Calculated properties

Compound; Symmetry; Case; Theory; Volume per atom [A^3/atom]; measured
AlNi2La2; Immm; -; HSE06; 20.9; -
Cu4Ag2Pt; I4/mmm; -; rMS-RPBEl; 15.1; -
Ti4O5; I4/m; -; HISS; 9.9; -
Al2AsSb; P3m1; -0.5% (0001) biaxial strain; r²SCAN; 25.9; -
Al3Ga2Se8; C2/m; -; LDA; 21.4; -
BaSiN2; I-42d; +1.6% (110) biaxial strain; HSE06; 14.5; unstrained BaSiN2 (Cmce): volume 15.09 Å³/atom (150 K, diffraction)
Cu2K2SSe; Amm2; -; r²SCAN; 28.6; -
MoWS4; P-6m2; -; r²SCAN+D3(BJ); 17.9; -
L12 PdNi3; -; -; WC; 11.6; -
IrBaGe; P4/nmm; -1.5% (001) biaxial strain; SevenNet-0 (machine-learned potential); 28.9; -
NiIr7; Fm-3m; -; r²SCAN; 13.9; -
Ti2SiGe; Cmmm; -; PET-OMat-S (machine-learned potential); 15.4; -